t-hafnium(IV) oxide was studied in r2SCAN+rVV10, where its cell volume per atom equals 11.0 Å³ per atom. As measured, HfO2 (P21/c) has a volume of 11.53 Å³/atom (diffraction).
C4H2O2SCl2 (C2/c) was studied in r2SCAN+rVV10, where its cell volume per atom equals 14.6 Å³ per atom. When it is measured, the volume is 15.96 Å³/atom (296 K, diffraction).
Within r2SCAN meta-GGA, Ge1 S4 Te4 V4 (F-43m) is found to have a cell volume per atom of 24.0 Å³ per atom.
Cu3SiO4 (C2) was studied in r2SCANh, where its cell volume per atom equals 10.9 Å³ per atom.
Within r2SCAN+rVV10, C2H6SeSCl2 (P21) is found to have a cell volume per atom of 13.8 Å³ per atom. Measurements on it find a volume of 13.97 Å³/atom (100 K, diffraction).
Gd3 N1 Se3 (Pnma) was studied in r2SCAN+rVV10, where its cell volume per atom equals 23.6 Å³ per atom.
Within r2SCAN meta-GGA, N6 Ta3 Zr1 (P21/m) is found to have a cell volume per atom of 11.0 Å³ per atom.
Ca2CoRu3Ge4 (P-4m2) was studied in r2SCAN meta-GGA, where its cell volume per atom equals 17.6 Å³ per atom.
Within HSE06 hybrid DFT, Ba3 Ni1 O4 (Pnnm) is found to have a cell volume per atom of 20.0 Å³ per atom.
Within r2SCAN meta-GGA, Tb3 Te4 (Pbam) is found to have a cell volume per atom of 34.4 Å³ per atom.
Within r2SCAN+rVV10, Ba1 Bi1 Cs1 (F-43m) is found to have a cell volume per atom of 47.5 Å³ per atom.
Within r2SCAN meta-GGA, MnAl5 (P-62m) is found to have a cell volume per atom of 14.8 Å³ per atom.
Within r2SCAN+rVV10, Sm2Ru3Ge5 (Ibam) is found to have a cell volume per atom of 17.7 Å³ per atom. In the lab, Sm2Ru3Ge5 (P4/mnc) shows a volume of 17.42 Å³/atom (298 K, diffraction).
YMoFe11 (Imm2) was studied in r2SCAN meta-GGA, where its cell volume per atom equals 13.4 Å³ per atom.
P2 Pt1 Si3 (P1) was studied in r2SCAN meta-GGA, where its cell volume per atom equals 17.1 Å³ per atom.
Within r2SCAN meta-GGA, K1 N5 Ti4 (R-3m) is found to have a cell volume per atom of 10.8 Å³ per atom.
Within r2SCAN meta-GGA, Ir2 Si1 Y2 (C2/c) is found to have a cell volume per atom of 19.7 Å³ per atom.
O10 Sc2 Se3 (P21/c) was studied in r2SCAN+rVV10, where its cell volume per atom equals 14.4 Å³ per atom. In experiments on O10 Sc2 Se3 (P21/c), the volume is 14.50 Å³/atom (298 K, diffraction).
As4 Sr3 (Fdd2) was studied in r2SCAN+rVV10, where its cell volume per atom equals 28.3 Å³ per atom. In experiments on it, the volume is 28.30 Å³/atom (diffraction).
As1 In1 Te3 (P21/m) was studied in r2SCAN+rVV10, where its cell volume per atom equals 30.1 Å³ per atom.
Within r2SCAN+U+rVV10, Cs3CoI5 (Pnma) is found to have a cell volume per atom of 46.1 Å³ per atom. Experimentally, it has a volume of 47.30 Å³/atom (diffraction).
antifluorite sodium monosulfide (Fm-3m) was studied in r2SCAN+rVV10, where its cell volume per atom equals 22.5 Å³ per atom. As measured, it has a volume of 23.39 Å³/atom (diffraction).
Ca1 Fe1 La1 O6 Sn1 (Pc) was studied in r2SCAN+rVV10, where its cell volume per atom equals 12.3 Å³ per atom.
B6 Ta1 Ti4 (Cmmm) was studied in r2SCAN meta-GGA, where its cell volume per atom equals 10.1 Å³ per atom.
tellurium pentoxide (Te2O5) (P21) was studied in r2SCAN+rVV10, where its cell volume per atom equals 13.8 Å³ per atom. In the lab, it shows a volume of 13.85 Å³/atom (diffraction).
Rh2 Sc1 Si2 (I4/mmm) was studied in r2SCAN meta-GGA, where its cell volume per atom equals 15.4 Å³ per atom.
Within r2SCAN meta-GGA, Ca1 Ge1 Sr1 (Pnma) is found to have a cell volume per atom of 30.5 Å³ per atom. Measurements on it find a volume of 30.77 Å³/atom (diffraction).
Within r2SCAN meta-GGA, 3C-carborundum (F-43m) is found to have a cell volume per atom of 10.3 Å³ per atom. Experiment gives it a volume of 10.35 Å³/atom (diffraction).
Zn4MnTe4Se (I-4) was studied in r2SCAN meta-GGA, where its cell volume per atom equals 27.9 Å³ per atom.
Within HSE06+D3, Bi8 Se3 (R-3m) is found to have a cell volume per atom of 29.9 Å³ per atom.
Within r2SCAN meta-GGA, Ba1 H3 Ni1 (P63/mmc) is found to have a cell volume per atom of 12.6 Å³ per atom.
Within r2SCAN meta-GGA, wulfenite (lead molybdenum oxide) is found to have a cell volume per atom of 15.0 Å³ per atom. Experimentally, it has a volume of 14.90 Å³/atom (diffraction).